First-principles data

formula & space group & case & theory & remark & result & measured \\
\hline
TiSnS2Se2 & Cm & -1.6% uniaxial strain along [010] & HSE06+D3(BJ) & - & theoretical band gap Eg 0.00 eV & - \\
Cu2CaGeTe4 & Ama2 & - & DFT (r2SCAN) & doubtful: it includes the strain energy of another functional's geometry & ΔEf -0.38 eV atom⁻¹ & - \\
orthorhombic NbCuAl & No. 74 & - & MACE-MPA-0 (machine-learned potential) & - & cell volume per atom 14.7 Å³ per atom & - \\
GaAlBi2 & Pmm2 & -1.5% biaxial strain in the (001) plane & r2SCANh & - & theoretical smallest direct gap 0.184 eV & - \\
tetragonal Zr5Zn & No. 123 & - & DFT (PBEsol) & - & bulk elastic modulus 100 GPa & - \\
ScPd6Pb2 & P-62m & - & PET-MAD-S 1.6 (machine-learned potential) & - & ΔEf -0.44 eV atom⁻¹ & - \\
MgCd3Se3Te & Pmm2 & - & SOGGA & - & density of states within about 0.2 eV of the Fermi energy 0.199 states/eV per atom & - \\
trigonal Zr3NbIn2C2 & No. 156 & - & PBEsol+DMFT & - & maximum long-time d-shell magnetic moment in the paramagnetic phase 0.105 μB; largest instantaneous d-shell moment m_inst 1.708 μB; m*/m_band 1.044 & - \\
hexagonal ScAuIn & No. 189 & - & SevenNet-0 (machine-learned potential) & without LO-TO splitting & ω_max(Γ) 146 cm^-1 & - \\
trigonal W2MoSiC4 & No. 156 & (0001) in-plane biaxial strain of -1% & DFT (PBEsol) & - & cell volume per atom 11.8 Å³ per atom & - \\
trigonal Ga2Al4AsBi5 & No. 156 & - & M08-SO & - & theoretical band gap Eg 1.40 eV & - \\
Hf4ZrBN4 & I4/m & - & DFT (r2SCAN) & - & cell volume per atom 12.1 Å³ per atom & - \\
tetragonal Sr3TiSiO7 & No. 107 & - & DFT (PBEsol) & - & ΔEf -3.06 eV atom⁻¹ & - \\
orthorhombic C6H9FO4 & No. 19 & - & PET-MAD-S 1.6+D3(BJ) (machine-learned potential) & - & cell volume per atom 8.6 Å³ per atom & volume 8.98 Å³/atom (150 K, diffraction) \\
monoclinic IrMn3Ag2 & No. 6 & (001) in-plane biaxial strain of -3% & DFT (PBEsol) & - & unit cell dimension a 4.488 angstrom; b lattice parameter 4.385 angstrom; lattice constant c 4.895 angstrom; crystal density 11.11 g cm⁻³; mean NN distance 2.595 angstrom; shortest bond length from Ir to its first coordination sphere 2.553 angstrom & - \\
HfTa2Co3Zn6 & Cmm2 & - & DFT (PBEsol) & - & cell volume per atom 13.9 Å³ per atom & - \\
rhombohedral TaMo2N3 & No. 155 & - & hybrid DFT (HSE06) & - & stiffness matrix element C33 797.6 GPa; stiffness matrix element C44 175.5 GPa; Poisson's ratio νH in the Hill approximation 0.268; longitudinal sound velocity vl (polycrystalline) 7.658 km s⁻¹; aggregate shear-wave velocity VS 4.309 km s⁻¹; Debye characteristic temperature from elastic data 659.4 K & - \\
rhombohedral KNaSr2Cl6 & No. 146 & (10-10) in-plane biaxial strain of -0.8% & DFT (r2SCAN) & - & E_strained − E_unstrained 0.467 meV/atom; mean in-plane stress σ∥ (positive = tensile) -0.218 GPa & - \\
Sc2Co9Ga & P4/mmm & - & SCAN+rVV10 & - & total magnetic moment per atom 1.00 μB/atom & - \\
InSe2 & P-3m1 & - & DFT (r2SCAN) & - & cell volume per atom 24.3 Å³ per atom & - \\
monoclinic SrSn2NiF8 & No. 10 & in the SrCo2NiF8 lattice & DFT (r2SCAN) & - & total magnetic moment per atom 0.17 μB/atom & - \\
tetragonal Nb2Ir2GaBi & No. 122 & - & MACE-MPA-0 (machine-learned potential) & - & ΔEf -0.26 eV atom⁻¹ & - \\
tetragonal FeCo2Ga3 & No. 123 & (001) in-plane biaxial strain of +2% & DFT (PBEsol) & - & εzz (z normal to the (001) plane) -1.915 % & - \\
monoclinic AlGaTe2 & No. 8 & (001) in-plane biaxial strain of -3% & HSE06+D3 & doubtful & CBM effective mass 0.28 m_e & - \\